Ti$_3$CrS$_6$ (R$\bar{3}$)
functional: DFT-r2SCAN
maximum local magnetic moment: 3.04 Bohr magnetons
magnetisation μ$_{0M}$: 0.00 T
absolute value of the spin polarization at E$_F$: 0.00 %
E(lowest non-FM order) − E(FM): -48 meV per magnetic atom
observed: Ti3CrS6 (phase not stated): saturation moment per atom 0.073 μB (saturation moment, per intercalated metal atom)

LiBeBO3 (P-1)
functional: DFT-r2SCAN
V/N: 8.4 A^3/atom
observed: volume 8.54 Å³/atom (293 K, diffraction)

CrTi$_4$Ge$_3$ (P$\bar{3}$1m)
functional: DFT-r2SCAN
shear modulus G: 84 GPa
Young's modulus (Y): 207 GPa

MoInF$_6$ (R$\bar{3}$)
functional: r²SCAN+U
formation energy from the elements: -2.81 eV atom⁻¹